DFT results

With rSCAN, we obtain for intermetallic PrAlSn [No. 109] a density of states N(E) averaged over approximately EF ± 0.2 eV of 1.086 states/eV per atom, a spin polarisation near the Fermi level of 70.40 % and a max. atomic spin moment ms of 2.138 μB. With AM05, we obtain for Hg1 Mg1 Se1 Te1 [No. 160] a formation energy from the elements of -0.59 eV/atom. With MS2, we obtain for ordered AlAs0.75Sb0.25 [No. 8] a calculated minimum vertical band gap of 1.462 eV. Calculations on Ta [Im-3m] (+1.5% biaxial strain in the (110) plane) with TPSS (remark: doubtful) yield a strain-induced change in total energy of 7.344 meV atom⁻¹. Calculations on Cu3 Se1 Ta1 Te3 [No. 160] ((10-10) in-plane biaxial strain of -1.2%) with PBEsol yield a cell parameter along the c axis of 10.08 angstrom, a ρ of 7.209 g/cm3, a mean NN distance of 2.479 angstrom and a maximum first-shell bond length around copper of 2.934 angstrom. Calculations on Ga2 S2 Se1 [No. 164] (with the lattice vectors of Sc2S2Se) with r²SCAN+rVV10 yield a calculated energy gap of 0.00 eV. With PET-OMat-S (machine-learned potential), we obtain for the scandium indium nitride Sc5In2N7 [No. 12] (C2/m site ordering, fraction of unlike pairs = 38%) a B0 of 181 GPa. With PBE+D3(BJ), we obtain for GeSSe [P3m1] (-1% uniaxial strain along [11-20]) a V/N of 20.7 Å³ per atom. With mBJ, we obtain for Li2VBiO6 [R3] (remark: doubtful) a mh* (harmonic average over directions) of 1.942 m0. With PBEsol, we obtain for Cs2SiP2 [Ibam] (-1.5% uniaxial strain along [010]) a calculated minimum vertical band gap of 1.537 eV. Calculations on intermetallic Mn6CuAl [No. 123] with MACE-MPA-0 (machine-learned potential) yield a Hill shear modulus of 60.75 GPa, a Hill-averaged Young's modulus of 154.8 GPa, a C11 of 153.8 GPa, a C12 of 95.30 GPa, a C13 of 96.04 GPa and a C33 of 146.1 GPa. With GFN1-xTB (tight binding), we obtain for a 2D sheet of Mo1 S3 Se3 W2 a mh* (harmonic average over directions) of 0.891 m0. Calculations on ordered Ta0.75Nb0.25N [No. 12] with PET-OMat-S (machine-learned potential) yield a B0 of 344 GPa. Calculations on ordered Ge0.625Si0.375 [No. 8] (uniaxial [100] strain of +3%) with Tersoff (force field) yield a strain-induced change in total energy of 9.288 meV atom⁻¹ and a σ_uniaxial (tensile > 0) of 4.559 GPa. Measurements on unstrained SrTiO3 (Pm-3m) find a volume of 11.85 Å³/atom (diffraction). Calculations on SrTiO3 [Amm2] (+3% uniaxial strain along [001]) with rigid-ion Morse (force field) (remark: doubtful) yield a V/N of 12.3 Å³ per atom. With SevenNet-l3i5 (machine-learned potential), we obtain for C1 Ga2 O1 [No. 187] a lowest optical phonon frequency at Γ (imaginary shown as negative) of 113.3 1/cm.